DFT results

At the DFT-LDA level, BiSBr (P21/m) (remark: without LO-TO splitting) shows a highest phonon wavenumber at q = 0 (without LO–TO splitting) of 259 cm^-1. Experiment gives BiSBr (Pnma) a highest zone-centre phonon of 286.7 cm⁻¹ (Raman spectroscopy).
At the r²SCAN level, Al1 As1 Ga1 Sb1 (P3m1) (at 4 GPa) (remark: without LO-TO splitting) shows a highest phonon wavenumber at q = 0 (without LO–TO splitting) of 352 cm^-1.